Within WC, Ba2AlBiO6 (space group Fm-3m) is found to have a volume of 13.4 Å³ per atom.
Measurements on AuIn2 (Fm-3m) find a volume of 22.91 Å³/atom (diffraction). AuIn2 (space group I4/mcm, #140) was studied in HSE06, where its volume equals 22.3 Å³ per atom.
Within PBEsol, chalcopyrite ZnSnN2 is found to have a volume of 13.4 Å³ per atom.
Within MS-B86bl, ZrMo2N (space group P4/nmm, #129) is found to have a volume of 14.0 Å³ per atom.
Within PET-MAD-S 1.6 (machine-learned potential), ordered Sn0.2Si0.8C (space group P3m1, #156) is found to have a volume of 11.5 Å³ per atom.
AgBS2 (space group I-42d, #122) was studied in r2SCAN+D4, where its volume equals 15.9 Å³ per atom.
Within PBEsol, YRu2Ga2C (space group P4/mmm, #123) is found to have a volume of 15.0 Å³ per atom.
Within r²SCAN, Ba3Al2 (space group P-3m1) is found to have a volume of 42.6 Å³ per atom.
Within HSE06, Sc3HfNb2P6 (space group C2/m) is found to have a volume of 17.4 Å³ per atom.
Within PET-OMat-S (machine-learned potential), Mn3CdTe4 (space group P-43m, #215) (remark: not the ground state) is found to have a volume of 33.2 Å³ per atom.
Within TPSS, BaSn2Te3 (space group P-3m1) is found to have a volume of 36.3 Å³ per atom.
Cu2In (space group Cmcm, #63) (+0.5% equibiaxial strain in (001)) was studied in r2SCAN+D3(BJ)-ATM, where its volume equals 14.8 Å³ per atom.